Calculated properties

| formula | space group | system | functional | remark | result | lab value |
|---|---|---|---|---|---|---|
| K4BeP2 | R-3m | - | DFT-PBEsol | - | computed VBM–CBM gap 1.16 eV | - |
| Ni₂WSb | Fm3̄m | - | PET-OMat-S (machine-learned potential) | - | min. optical phonon freq. at Γ (imag. as negative) 94.36 cm^-1 | - |
| RbGaCuAs₂ | P4̄m2 | - | DFT (LDA) | doubtful | DOS within ~0.2 eV of E_F 0.204 states/eV per atom | - |
| Li₂Cr₃NbO₈ | R3̄m | - | MACE-MPA-0 (machine-learned potential) | not the ground state | isotropic shear modulus μ (Hill approximation) 44.25 GPa; aggregate Young's modulus Y (VRH) 116.3 GPa; elastic constant C11 167.8 GPa; elastic constant C12 75.75 GPa; elastic constant C13 63.37 GPa; elastic constant C33 195.6 GPa | - |
| NiMnSb | I-4m2 | - | vdW-DF-cx | not the ground state | DOS within ~0.4 eV of E_F 0.578 states/eV per atom; largest on-site spin moment 3.618 μB | NiMnSb (F-43m): ordered moment 3.85 μB (for Mn, XMCD sum rules) |
| Mg5ZnO6 | Amm2 | - | rigid-ion Morse (force field) | - | volume per atom 11.2 Å³/atom | - |
| YSc₄GaN₆ | Cmmm | under biaxial strain of -0.8% in the (010) plane | DFT-r2SCAN | - | energy difference ΔE with respect to the unstrained lattice 1.908 meV/atom; average in-plane stress (σ_xx + σ_yy)/2 (tensile > 0) -3.328 GPa | - |
| ZrTi2CrC4 | C2/m | +0.5% biaxial strain in the (001) plane | DFT-PBEsol | - | computed VBM–CBM gap 0.00 eV | - |